1. LiPtFeF6 (P-31c): r2SCAN magnetic moment 0.33 μB per atom
2. V2Zr2HfN5 (R-3m): PET-MAD-S 1.6 (machine-learned potential) average volume per atom 10.7 Å³/atom
3. Ga3InN2AsP (Cm): r2SCAN average volume per atom 16.9 Å³/atom
4. Mo6NaSe8 (R-3), +2.4% biaxial strain in the (0001) plane: PET-MAD-S 1.6 (machine-learned potential) average volume per atom 22.2 Å³/atom [expt.: unstrained Mo6NaSe8 (R-3): volume = 20.66 Å³/atom (300 K, diffraction)]
5. Sn2Cu3Ni3 (R3m), at 6 GPa: WC DOS near EF (about ±0.2 eV) 0.444 states/eV per atom
6. Sb4AlP2As3 (I-4m2), on the lattice of In4AlP2As3: AM05 DOS near EF (about ±0.2 eV) 0.451 states/eV per atom
7. TlSe-type TlInTe2 (I4/mcm): PBEsol average volume per atom 31.5 Å³/atom [expt.: volume = 32.38 Å³/atom (diffraction)]
8. GaNbSr2O6 (Fm-3m): HSE06@PBE calculated energy band gap 5.27 eV [expt.: GaNbSr2O6 (I4/m): band gap = 3.8 eV (powder, diffuse reflectance)]
9. B2NAs (P-3m1): r2SCAN DOS near EF (about ±0.2 eV) 0.248 states/eV per atom, Fermi-surface average of vF 9.321 10⁵ m/s
10. Se2S (C2), -2% biaxial strain in the (001) plane: PBE+D3(BJ) length of lattice vector a 6.757 Å, b lattice parameter 4.156 Å, unit cell dimension c 4.949 Å, density ρ 4.541 g/cm3, average nearest-neighbor distance 2.276 Å, d_min(Se–first shell) 2.276 Å
11. GeNiSi (F-43m), +2% biaxial strain in the (001) plane: PBEsol calculated energy band gap 0.00 eV
12. Cd7SeSTe5 (Cm): Stillinger-Weber (force field) min. optical phonon freq. at Γ (imag. as negative) 50.74 1/cm